Calculated properties

Crystal	Symmetry	System	Theory	Remark	Calculated bandgap [eV]	observed
HT-clinoenstatite MgSiO3	-	-0.5% equibiaxial strain in (010)	HSE06@PBE	-	6.4	unstrained MgSiO3 (enstatite, Pbca): band gap = 8.8 eV (300 K, normal-incidence specular reflectance)
monoclinic InGaAl2N4	Cm	+2.4% [010] uniaxial strain	DFT-LDA	-	1.9	-
trigonal Cd2HgS2Se	P3m1	-	HSE03	-	0.8	-
CdCl2-type NiCl2	R-3m	-	r2SCAN meta-GGA	-	2.1	band gap = 4.7 eV
wurtzite BP	-	-2% equibiaxial strain in (0001)	GFN1-xTB (tight binding)	-	2.4	unstrained BP (F-43m): band gap = 2.0 eV (298 K)
SrZrO3	Imma	-	HSE06@PBE	-	5.4	-
tetragonal B2S2Te	I41md	-3.6% [110] uniaxial strain	GW (G0W0@PBE)	-	2.5	-
orthorhombic Ga2AlSb3	Imm2	-3% [100] uniaxial strain	DFT (PBEsol)	-	0.3	-
rhombohedral In2PI	R3m	P = 1 GPa	PBE+D3(BJ)	-	0.7	-
orthorhombic Ti2PtPdSi2	Pmn21	+3% equibiaxial strain in (100)	HSE06 hybrid DFT	-	0.0	-
Zn2GaIn3O8	R-3m	+1.2% biaxial strain in the (0001) plane	r2SCAN meta-GGA	-	2.0	-
orthorhombic La2Cl3I3	Amm2	+1.5% strain along the [100] axis, no transverse cell relaxation	HSEsol	-	2.8	-
Ge3Si5	Pm	-	DFT (PBE)	-	0.2	-
β1-NiZn	-	-	r2SCAN meta-GGA	-	0.0	-
InN	-	-	SCAN	doubtful: so small a gap may close between the k-points	0.0	band gap = 0.7 eV (photoluminescence)
trigonal ScYO3	P3m1	-	PBE0	-	6.1	ScYO3 (amorphous): band gap = 6.0 eV (film)
monoclinic HfMoO5	C2/m	-1.6% [100] uniaxial strain	HSE06@PBE	-	3.7	-
SrSc2HfO6	Imm2	at 4 GPa	DFT (PBEsol)	-	3.9	-
Cs3BiSbBr9	P3m1	-	HSE06@PBE	-	3.0	-
tetragonal ZnHgI4	P-4m2	-2.4% strain along the [100] axis, no transverse cell relaxation	r²SCAN+rVV10	-	1.9	-
rhombohedral CdHfO3	R3c	-	HSE06@PBE	-	4.0	-
trigonal Sc3InAl2N6	P3m1	P = 2 GPa	SCAN	doubtful: the k-points may have missed a band edge, or a crossing of bands	0.9	-
CaF2	P42/mnm	-	DFT (PBE)	-	7.0	CaF2 (Fm-3m): band gap = 12.0 eV
monoclinic In3ScN4	Pm	-	WC	-	0.7	-